Simulation summary

formula, symmetry, case, theory, remark, result, expt.
Co4Ni, "Immm, #71", -1.6% biaxial strain in the (100) plane, PBEsol+DMFT, -, largest lasting moment of a d shell in the paramagnet 0.828 μB; largest instantaneous moment of a d shell 1.627 μB; mass enhancement of the quasiparticles 2.227, -
In2TiZn, "P4/mmm, #123", -, WC, -, elastic Debye temperature 345.3 K, -
CrCuNi2, F222, -, PBEsol, -, volume 11.1 Å³ per atom, -
OSc3Ti, "Pm-3m, #221", -, HSE06, not the ground state, bulk modulus 94 GPa, -
Be4CdS2Se3, "Imm2, #44", -, r²SCAN+rVV10, -, volume 17.8 Å³ per atom, -
InNiPt6, "P4/mmm, #123", +2% biaxial strain in the (100) plane, MACE-MPA-0 (machine-learned potential), -, "energy relative to the unstrained cell 6.791 meV/atom; mean in-plane stress, positive in tension 3.301 GPa", -
CoNa5O2Se, "P4/mmm, #123", -, HSE06, -, largest spin moment on one atom 1.913 μB, -
AgAlSe2, "P-4m2, #115", +3% biaxial strain in the (001) plane, HSE06, -, strain normal to the (001) plane -3.514 %, -
Ba3BiAs4, Immm, +2.25% uniaxial strain along [001], rVV10, -, volume 34.8 Å³ per atom, -
MnAuLi, I4mm, -, PET-OMat-S (machine-learned potential), without LO-TO splitting, top optical phonon 399 cm⁻¹, -
Mo2S8TiW, "Imm2, #44", -, r²SCAN+D3(BJ), -, longest distance from Mo to its first shell of neighbours 2.413 Å, -
Ca2Sn2Zn, "C2/m, #12", -, r2SCAN, -, energy of formation -0.62 eV per atom, -
C11H20N2Se3, P1, -, r²SCAN+D3(BJ), doubtful: it includes the strain energy of another functional's geometry, energy of formation -0.09 eV per atom, -
Cd2GeSiN4, I-4, -, PBEsol, -, mean electron mass 0.21 electron masses, -
C2GaInLa2O2, "P3m1, #156", -, PBEsol, -, elastic Debye temperature 394.3 K, -
Co3PdPt, "R3m, #160", spins alternating (11-20) planes, r2SCAN, -, density 12.00 g/cm³; mean distance to the nearest neighbour 2.524 Å, -
Co2MnTi, "P4/mmm, #123", -, PBEsol, -, net moment 1.20 μB per atom, -
alpha-cristobalite O2Si, "P4_12_12, #92", -, r2SCAN, -, mean electron mass 0.53 electron masses, "O2Si (amorphous): electron mass 0.5 m_e (film, tunnelling effective mass, thermally grown thin oxide, Fowler-Nordheim tunnelling)"
C6H16O14, "P-1, #2", at 4 GPa, rVV10, -, hole mass (harmonic mean over directions) 1.960 m_e, -
CuS3SnY, "P2_1/m, #11", -, HSE06, -, theoretical band gap 2.09 eV, -
CoGaNiTa, "F-43m, #216", on the lattice of TaCoNiAl, PBEsol, -, bulk modulus 218 GPa, -
Co4Ni2Pd3, "C2/m, #12", -, r2SCAN, -, density of states within about 0.2 eV of the Fermi level 0.766 states/eV per atom; spin polarisation near the Fermi level -69.03 %; largest spin moment on one atom 2.087 μB, -
Cr4BC, I422, +1.6% biaxial strain in the (001) plane, r2SCAN, -, strain normal to the (001) plane -1.401 %, -
Cl4H2Si2, "P2_1/c, #14", -, r²SCAN+D3(BJ), -, density 1.805 g/cm³; mean distance to the nearest neighbour 1.761 Å; lattice constant a 7.031 Å; lattice constant b 6.516 Å; lattice constant c 8.339 Å; β of the conventional cell 105.6 °, -
MgPb4S4Se4Sn2Zn, "Pm, #6", at 2 GPa, PBEsol, -, lattice constant a 7.075 Å; lattice constant b 4.025 Å; lattice constant c 13.44 Å; density 7.069 g/cm³; mean distance to the nearest neighbour 2.725 Å; shortest distance from Se to its first shell of neighbours 2.735 Å, -
Fe3Ni2, "P4/mmm, #123", +1.6% uniaxial strain along [100], EAM (force field), -, volume 10.6 Å³ per atom, -
AsPb2Sb3Sn2, "C2/m, #12", -, r2SCAN, -, mean distance from the Pb site to its 4 nearest neighbours 3.103 Å, -
Al2Ga5P3Sb4, "R3m, #160", +3% biaxial strain in the (0001) plane, r2SCAN, -, "energy relative to the unstrained cell 18.71 meV/atom; mean in-plane stress, positive in tension 3.848 GPa", -
In2S3, "Cc, #9", -4.5% uniaxial strain along [010], HSE06, -, volume 26.6 Å³ per atom, unstrained In2S3 (R-3c): volume 21.83 Å³/atom (diffraction)
L10 CoPt, P4/mmm, -2.25% biaxial strain in the (001) plane, HSE06, -, net moment 1.23 μB per atom, unstrained CoPt (P4/mmm): net moment 1.2 μB/atom
NbS2, "P-6m2, #187", -, r²SCAN+D3(BJ), -, lattice constant a 3.330 Å; lattice constant c 24.01 Å; density 4.524 g/cm³; mean distance to the nearest neighbour 2.470 Å; shortest distance from S to its first shell of neighbours 2.467 Å; longest distance from S to its first shell of neighbours 2.473 Å, "NbS2 (P-6m2): a = 3.31 Å (film, 1 layer); NbS2 (phase not stated): density 4.6 g/cm³"
Ir3Si4, "C2/m, #12", -, r2SCAN, -, theoretical band gap 0.00 eV, -